CaCr2O4 (Pmmn) was studied in r²SCAN+U, where its E_form equals -2.70 eV atom⁻¹. When CaCr2O4 (Pnma) is measured, the formation enthalpy is -1830 kJ/mol (298 K, thermochemical tables).
Within r²SCAN+rVV10, the (10-12) surface of NaCdBi (P63mc) is found to have a surface energy σ of 0.56 J m⁻².
Within r²SCAN+rVV10, Ag₂As₄SiZn₃ (P1̄) is found to have a mass density of 5.99 g/cm^3, an energy of cohesion of 2.95 eV atom⁻¹ and an electronic density of states at the Fermi level N(E_F) of 0.298 per eV per atom.
Within HSE06, LaO₆ReTa (P4̄n2) is found to have a theoretical energy band gap of 1.78 eV.
Within r²SCAN, As₄Nb₂Sr₃ (P4̄m2) is found to have a magnetization M of 0.00 μ_B/atom.
NbNi3Se5 (P4/mmm) was studied in r²SCAN+rVV10, where its maximum local moment m_max equals 0.99 μ_B, its spontaneous magnetization equals 0.00 T, its magnitude of the spin polarization at the Fermi level equals 0.00 % and its ferromagnetic stabilization energy relative to the lowest competing magnetic order equals -57 meV per magnetic atom.
ramsdellite manganese(IV) oxide (Pnma) was studied in r²SCAN+U, where its atomic volume equals 10.0 Å3/atom. As measured, it has a volume of 9.87 Å³/atom (diffraction).
Ga₂Hf₃SiTa₂ (Cmcm) was studied in r²SCAN, where its mass density equals 12.32 g/cm^3, its energy of cohesion equals 6.29 eV atom⁻¹ and its electronic density of states at the Fermi level N(E_F) equals 0.319 per eV per atom.
AuInMoS₄ (P1) was studied in r²SCAN+rVV10, where its magnetization M equals 0.00 μ_B/atom.
GaS₅SnTa (P3̄) was studied in r²SCAN+rVV10, where its magnetization M equals 0.00 μ_B/atom.
Al₃CuO₆ (Pna2₁) was studied in r²SCAN, where its mass density equals 4.31 g/cm^3, its energy above the convex hull of competing phases equals 86 meV atom⁻¹ and its energy of cohesion equals 5.72 eV atom⁻¹.
As₂BaHg₂O₈ (P1̄) was studied in HSE06, where its theoretical energy band gap equals 3.51 eV.